Simulation summary

| Formula | Symmetry | System | Theory | Remark | Result | experiment |
|---|---|---|---|---|---|---|
| Al₅Ni₃ | C2/m | biaxially strained by -3% in the (001) plane | DFT (PBEsol) | - | density of states within about 0.2 eV of the Fermi level 0.347 states/eV per atom; energy relative to the unstrained cell 11.75 meV/atom; mean in-plane stress, positive in tension -4.399 GPa | - |
| Zn₄Ag₅V | P4/mmm | - | DFT (r2SCAN) | - | magnetic moment 0.21 μB/atom | - |
| CS2 | P42/mnm | +2.25% biaxial strain in the (001) plane | rVV10 | - | energy relative to the unstrained cell 0.405 meV/atom; mean in-plane stress, positive in tension 0.138 GPa | - |
| Ti6CuTe2 | P-62m | - | r2SCAN+SOC | doubtful: it includes the strain energy of another functional's geometry | formation energy -0.41 eV/atom | - |
| Al₃Ga₄As₇ | C2 | C2 ordering, 62% unlike pairs | DFT (LDA) | - | formation energy -0.40 eV/atom | - |
| Ni3P2 | P-4m2 | +3% uniaxial strain along [100], other dimensions held | SevenNet-l3i5 (machine-learned potential) | - | energy relative to the unstrained cell 6.575 meV/atom; uniaxial stress, positive in tension 5.593 GPa | - |
| MoMn2B4 | Immm | - | PBEsol+DMFT | - | largest lasting moment of a d shell in the paramagnet 1.475 μB; largest instantaneous moment of a d shell 2.341 μB | - |
| LaF₃ | P6₃/mmc | - | hybrid DFT (HSE06) | - | calculated band gap 9.53 eV | LaF3 (P-3c1): band gap 9.7 eV |
| Ti8Fe6IrPt | I4/mmm | - | PET-OMat-S (machine-learned potential) | - | volume 13.5 Å³/atom | - |
| C₄H₈CuN₂O₄ | P2₁/c | pressurized to 2 GPa | PBEsol+DMFT | - | calculated band gap 3.14 eV | - |
| Al₅InAsSb₅ | P3m1 | - | DFT (r2SCAN) | doubtful: the gap is so narrow that the bands may be inverted | electron effective mass 0.11 m_e | - |
| GaCdSc | P-6m2 | - | DFT (r2SCAN) | - | reflectance at 589 nm 49.70 %; refractive index at 589 nm 3.178; extinction coefficient at 589 nm 2.796; refractive index at 193 nm 0.732; extinction coefficient at 193 nm 2.174 | - |
| C₃₈H₂₂ | P2₁/c | pressurized to 2 GPa | TASK | doubtful | electron effective mass 3.03 m_e | - |
| InAu₈ | I4/mmm | -1.5% [110] uniaxial strain | DFT (r2SCAN) | - | volume 17.9 Å³/atom | - |
| Sn₂Cd₂Ag₄SOTe₆ | Cm | - | DFT (PBEsol) | - | formation energy -0.22 eV/atom | - |
| CuPtCo₅ | I4mm | - | DFT (PBEsol) | - | density 11.58 g/cm³; mean distance to the nearest neighbour 2.454 Å; lattice constant a 2.573 Å; lattice constant c 23.97 Å; mean distance from the Pt site to its 12 nearest neighbours 2.606 Å | - |
| C₁₄H₁₄N₄O₄ | P-1 | pressurized to 0.5 GPa | r2SCAN+rVV10 | - | volume 8.7 Å³/atom | C14H14N4O4 (P-1) at ambient pressure: volume 9.93 Å³/atom (298 K, diffraction) |
| GdS2 | P21/c | - | DFT (r2SCAN) | - | largest spin moment on one atom 6.762 μB | - |
| Ni₄Co₁₅Fe | P4/mmm | pressurized to 7.5 GPa | MS-B86bl | - | density of states within about 0.4 eV of the Fermi level 0.853 states/eV per atom; spin polarisation near the Fermi level -65.64 %; largest spin moment on one atom 2.649 μB | - |
| CuY₃Mg₃Si₂ | P-62m | - | r2SCAN-L | - | calculated band gap 0.00 eV | - |
| SiTe | Cmc2₁ | +1.5% [001] uniaxial strain | r2SCAN+rVV10 | doubtful: two programs disagree under rev-vdW-DF2 | lattice constant b 14.67 Å | - |
| PdZrCa₂O₆ | Fm-3m | - | PBEsol+DMFT | - | calculated band gap 2.94 eV | - |
| NiTa2Cl12 | P-1 | -2.4% uniaxial strain along [100] | DFT (LDA) | - | largest spin moment on one atom 1.344 μB | - |
| C24H15NF6O8S8 | P-1 | - | rVV10 | - | shear modulus (Hill average) 10.90 GPa; Young's modulus (Hill average) 29.04 GPa; Poisson's ratio (Hill average) 0.332 | - |